Simulation summary

Within DFT-PBEsol, TaWN₂ (P3m1, No. 156) is found to have an average volume per atom of 12.3 Å³ per atom.
Ru₅Pt (P6̄m2, No. 187) (-0.75% biaxial strain in the (0001) plane) was studied in DFT-PBE, where its relative change in the (0001) interplanar spacing equals 0.499 %.
Within PBE+D3(BJ), Bi₃Te₂O (P3̄m1, No. 164) (remark: without LO-TO splitting) is found to have an ω_max(Γ) of 284 cm⁻¹.
Within DFT (LDA), Cs6OCl4 (R-3c) is found to have an orientationally averaged effective hole mass (harmonic average) of 5.046 m₀.
Zr₃Ag (Pm3̄m, No. 221) was studied in DFT-r2SCAN, where its average volume per atom equals 21.3 Å³ per atom. In experiments on Zr3Ag (P4/mmm), the volume is 20.78 Å³/atom (diffraction).
ordered Sn₀.₀₆₂₅Ge₀.₀₆₂₅Si₀.₈₇₅ (P4̄2m, No. 111) was studied in DFT (LDA) (remark: doubtful: the gap is so narrow that the bands may be inverted), where its electron effective mass equals 0.26 m₀.
ordered Ba₀.₅Sr₀.₅MoO₃ (P4/mmm, No. 123) (-1.2% biaxial strain in the (001) plane) was studied in DFT-PBEsol, where its lattice constant a equals 3.940 Å, its c-axis length equals 8.020 Å, its volumetric mass density equals 6.838 g/cm^3, its mean nearest-neighbour (NN) spacing equals 2.139 Å, its smallest first-neighbour distance of molybdenum equals 1.970 Å and its maximum first-shell bond length around molybdenum equals 2.036 Å.
ordered Na₂S₀.₅Se₀.₅ (P4/mmm, No. 123) (+2% biaxial strain in the (001) plane, other dimensions held) was studied in PET-MAD-S 1.6 (machine-learned potential) (remark: without LO-TO splitting), where its ω_max(Γ) equals 233 cm⁻¹.
Within DFT-PBE, a sheet of TlI (+4.5% biaxial strain in its plane) is found to have a computed energy band gap of 2.92 eV.
Within DFT-PBE, Y3Sc2AlN6 (P3m1) (remark: doubtful: the gap is so narrow that the bands may be inverted) is found to have an electron effective mass of 0.24 m₀.
Within DFT-PBEsol, ordered Ga₀.₇₅Al₀.₂₅Sb (Pmm2, No. 25) (-0.75% uniaxial strain along [010]) is found to have a lattice constant a of 4.341 Å, a lattice parameter b of 8.613 Å, a c-axis length of 6.128 Å, a volumetric mass density of 5.242 g/cm^3, a mean nearest-neighbour (NN) spacing of 2.644 Å and a smallest first-neighbour distance of antimony of 2.639 Å.
Within DFT (LDA), VTaO₄ (Cmmm, No. 65) (+1% biaxial strain in the (100) plane) is found to have a DOS near EF (about ±0.2 eV) of 0.634 states/eV per atom, a spin polarization near EF of 92.71 % and a maximum atom-resolved spin moment of 1.594 Bohr magnetons.
Fe₂OF₃ (Cmcm, No. 63) was studied in DFT-PBEsol (remark: not the ground state; doubtful), where its DOS near EF (about ±0.4 eV) equals 0.749 states/eV per atom and its spin polarization near EF equals -81.33 %.
Within DFT-PBEsol, Ta₄N₅ (I4/m, No. 87) is found to have a lattice constant a of 6.820 Å, a c-axis length of 4.259 Å, a volumetric mass density of 13.31 g/cm^3 and a mean nearest-neighbour (NN) spacing of 2.099 Å. When Ta4N5 (I4/m) is measured, a = 6.835, c = 4.272 Å.
Within rev-vdW-DF2, MgGeO₂ (P4/nmm, No. 129) is found to have an orientationally averaged effective hole mass (harmonic average) of 1.149 m₀.
A free-standing 2D crystal of Cu₂WS₂Se₂ (+0.8% biaxial strain in its plane) was studied in GLLB-SC, where its electron effective mass equals 1.13 m₀.
GeSb₂SeTe₃ (Imm2, No. 44) was studied in DFT-PBE, where its E_form equals -0.04 eV atom⁻¹.
Within SevenNet-l3i5 (machine-learned potential), Mg6ZnO7 (C2/m) is found to have an E_form of -2.50 eV atom⁻¹.
Ti3VSi2Ge2 (Pmmm) (+0.8% biaxial strain in the (001) plane) was studied in DFT-r2SCAN, where its lattice constant a equals 3.608 Å, its lattice parameter b equals 4.473 Å, its c-axis length equals 7.404 Å, its volumetric mass density equals 5.503 g/cm^3, its mean nearest-neighbour (NN) spacing equals 2.573 Å and its smallest first-neighbour distance of vanadium equals 2.552 Å.
Within PET-OMat-S (machine-learned potential), TiVSi₄ (Amm2, No. 38) (+1.2% biaxial strain in the (010) plane) is found to have a strain energy of 2.161 meV/atom and a direction-averaged in-plane stress σip (positive for tension) of 2.200 GPa.
Within TPSS, MnCoS₂ (R3̄m, No. 166) (+2% uniaxial strain along [0001]) is found to have a DOS near EF (about ±0.2 eV) of 0.574 states/eV per atom, a ⟨vF⟩ of 4.102 10⁵ m/s, a spin polarization near EF of -7.10 % and a maximum atom-resolved spin moment of 3.958 Bohr magnetons.
Within PBE+SOC, a free-standing 2D crystal of ordered W₀.₅Mo₀.₅Se₂ (+2% biaxial strain in its plane) is found to have a CBM depth below vacuum of 4.10 eV.
K₃Mo₂O₇Br (P6₃/mmc, No. 194) was studied in HSE03, where its computed minimum direct energy gap equals 4.057 eV.
Co₂PdNi (R3̄m, No. 166) (-1% biaxial strain in the (0001) plane) was studied in EAM (force field), where its average volume per atom equals 12.1 Å³ per atom.
Within LAK, ordered Ga₀.₅Al₀.₅As₀.₅P₀.₅ (Cm, No. 8) (+3% uniaxial strain along [100], other dimensions held) is found to have a computed minimum direct energy gap of 2.126 eV.
Within PET-OMAD-S (machine-learned potential), ordered Ga₀.₇₅Al₀.₂₅P₀.₂₅As₀.₇₅ (Pm, No. 6) is found to have an E_form of -0.36 eV atom⁻¹.
Within DFT (LDA), a sheet of InI is found to have a CBM depth below vacuum of 2.75 eV.
4H-germanium was studied in DFT (LDA), where its average volume per atom equals 21.8 Å³ per atom. Measurements on Ge (Fd-3m) find a volume of 22.64 Å³/atom (298 K, diffraction).
Within DFT-PBEsol, a free-standing 2D crystal of W₂MoS₆ (+2.4% uniaxial strain in its plane, at right angles to a shortest lattice vector) is found to have a CBM depth below vacuum of 4.11 eV.
Within DFT-PBE, A15 trimolybdenum silicide (Pm3̄n, No. 223) (remark: doubtful) is found to have a DOS near EF (about ±0.2 eV) of 0.432 states/eV per atom.
Ag₅CuSn₂ (Pm, No. 6) was studied in DFT-r2SCAN, where its average volume per atom equals 18.1 Å³ per atom.
A free-standing 2D crystal of Sc₆SSe₄Te₄ was studied in PBEsol0, where its computed energy band gap equals 1.82 eV.